First-principles data

Q: What does PET-OMat-S (machine-learned potential) give for chalcopyrite GaAlP2?
A: The mean atomic volume is 20.9 Å³ per atom.

Task: estimate the HISS result for KMgCuS2 in P2/c (at 1.5 GPa).
Answer: mean atomic volume 22.7 Å³ per atom

Q: What does DFT-r2SCAN give for Cd1 Mg2 O4 Zn1 in P-4m2 (+0.5% axial strain in the [001] direction)?
A: The mean atomic volume is 12.8 Å³ per atom.

Task: estimate the PET-OMat-S (machine-learned potential) result for CuPt-ordered InAlP2 in R3m (at 3 GPa).
Answer: mean atomic volume 22.6 Å³ per atom

Measurements on TaAl3 (I4/mmm) find a volume of 15.75 Å³/atom (293 K, diffraction).
Q: What does DFT-PBEsol give for TaAl3 (tantalum trialuminide) in Pm-3m?
A: The mean atomic volume is 15.6 Å³ per atom.

In experiments on Si1 V1 Zr1 (P4/nmm), the volume is 16.41 Å³/atom (diffraction).
Task: estimate the MACE-MPA-0 (machine-learned potential) result for Si1 V1 Zr1 in P4/nmm.
Answer: mean atomic volume 16.6 Å³ per atom

Q: What does DFT-PBEsol give for HfZr2WN4 in P2/m?
A: The mean atomic volume is 11.2 Å³ per atom.

Task: estimate the DFT-HSE06 result for CaRuSn in P4/nmm.
Answer: mean atomic volume 23.8 Å³ per atom

Q: What does DFT-r2SCAN give for F7 K1 Y2 in Cmmm?
A: The mean atomic volume is 16.9 Å³ per atom.

Q: What does DFT-PBEsol give for Al1 B2 N4 Sc1 in Pm?
A: The mean atomic volume is 8.8 Å³ per atom.

Q: What does SOGGA give for Sc2InAl2N5 in R3m?
A: The mean atomic volume is 10.3 Å³ per atom.

Task: estimate the HSE12 result for Ag3 Ni1 Pd1 in P2/m (at 8 GPa) (remark: doubtful: the cell isn't fully relaxed).
Answer: mean atomic volume 15.1 Å³ per atom

Q: What does HSE12 give for Cu1 Ni1 Ru1 Ti3 in P4mm?
A: The mean atomic volume is 14.0 Å³ per atom.

Q: What does DFT-HSE06 give for Gd1 N1 Sn1 in P4/nmm (at 2 GPa)?
A: The mean atomic volume is 21.9 Å³ per atom.

Measurements on BeO (P63mc) find a volume of 6.90 Å³/atom (diffraction).
Q: What does r2SCAN0 give for zinc blende beryllium oxide?
A: The mean atomic volume is 6.7 Å³ per atom.

Task: estimate the DFT-HSE06 result for Ge2 O8 Si1 Zr1 in Immm (at 5 GPa).
Answer: mean atomic volume 9.6 Å³ per atom

Q: What does DFT-HSE06 give for Al3 In2 P2 Sb3 in R3m?
A: The mean atomic volume is 27.7 Å³ per atom.

Task: estimate the vdW-DF3-opt1 result for C4 Cr2 Hf1 Si1 in P3m1.
Answer: mean atomic volume 11.5 Å³ per atom

Task: estimate the MS1 result for F6 Hf1 K1 Na1 in P312.
Answer: mean atomic volume 17.7 Å³ per atom

Task: estimate the PET-OMat-S (machine-learned potential) result for Al3 As2 Ga1 P2 in Amm2 (at 4 GPa).
Answer: mean atomic volume 21.1 Å³ per atom

Task: estimate the DFT (LDA) result for MgRhSb in F-43m.
Answer: mean atomic volume 19.3 Å³ per atom

Q: What does DFT (LDA) give for Mn5Ge in P-3m1 (remark: doubtful)?
A: The mean atomic volume is 10.6 Å³ per atom.

Experimentally, Co2 Nb1 (Fd-3m) has a volume of 12.95 Å³/atom (diffraction).
Task: estimate the DFT-HSE06 result for Co2 Nb1 in Fd-3m.
Answer: mean atomic volume 12.3 Å³ per atom

Task: estimate the BLYP result for CsInBr2 in R-3m (+1.5% biaxial strain in the (0001) plane).
Answer: mean atomic volume 48.0 Å³ per atom

Q: What does DFT-r2SCAN give for Ag4 Al1 Sc1 in F-43m?
A: The mean atomic volume is 18.5 Å³ per atom.

Task: estimate the DFT-r2SCAN result for B1 Cu1 Hg2 S4 in I-4.
Answer: mean atomic volume 19.3 Å³ per atom

Q: What does DFT-PBEsol give for H6 Na1 Os1 Y1 in F-43m (at 8 GPa)?
A: The mean atomic volume is 8.6 Å³ per atom.

Task: estimate the DFT-PBEsol result for Mg2 S1 Se1 in R-3m.
Answer: mean atomic volume 18.8 Å³ per atom

Q: What does DFT-r2SCAN give for Au4 Ba1 Pt1 in Cmmm?
A: The mean atomic volume is 21.5 Å³ per atom.

Q: What does PBEsol+D3(BJ) give for Be5Se2Te3 in I-4m2?
A: The mean atomic volume is 19.3 Å³ per atom.

Task: estimate the DFT-PBEsol result for Cu1 P1 Zn1 in P-62m.
Answer: mean atomic volume 13.6 Å³ per atom

Task: estimate the DFT-PBEsol result for Pt1 Ta1 in P4/mmm.
Answer: mean atomic volume 15.9 Å³ per atom